Simulation summary

LaCuIrGe2 (space group I-4m2, #119)
functional: r2SCAN
volume: 19 Å³ per atom

CuPtF6 (space group R-3, #148)
functional: SevenNet-l3i5 (machine-learned potential)
volume: 13 Å³ per atom
expt.: CuPtF6 (P-1): volume 12.28 Å³/atom (diffraction)

Al2In4PAs5 (space group P1, #1)
functional: PBEsol
volume: 26 Å³ per atom

MgSc2Au2 (space group P4/mbm)
functional: PET-OMat-S (machine-learned potential)
volume: 21 Å³ per atom

ZnMoN2 (space group P63mc, #186)
functional: r2SCAN
volume: 10 Å³ per atom

Zr2S (space group P-3m1, #164)
functional: PBEsol
volume: 20 Å³ per atom

CaLa2Ag3Au3 (space group P-62m)
functional: HSE06
volume: 25 Å³ per atom

ordered Al0.125In0.25Ga0.625As0.875Sb0.125 (space group Pm, #6)
functional: r2SCAN
volume: 25 Å³ per atom

Ti6Fe3CoZn2 (space group I4mm)
functional: PET-OMat-S (machine-learned potential)
volume: 14 Å³ per atom

HfCoSi3 (space group Cmmm, #65)
functional: PBEsol
volume: 14 Å³ per atom

Ta10CuPd (space group P-1)
functional: HSE06
volume: 17 Å³ per atom

SrIrCoSi2 (space group I-4m2, #119)
functional: PBEsol
volume: 17 Å³ per atom

ErPdGa (space group Pnma)
functional: MACE-MPA-0 (machine-learned potential)
volume: 19 Å³ per atom

PbGeTeO6 (space group P312, #149)
functional: PBEsol
volume: 14 Å³ per atom

Pb2Sn2S3Te (space group Pmm2)
functional: PBEsol
volume: 27 Å³ per atom

Co4Pt4Ni (space group I4/mmm, #139)
functional: PET-OMat-S (machine-learned potential)
volume: 13 Å³ per atom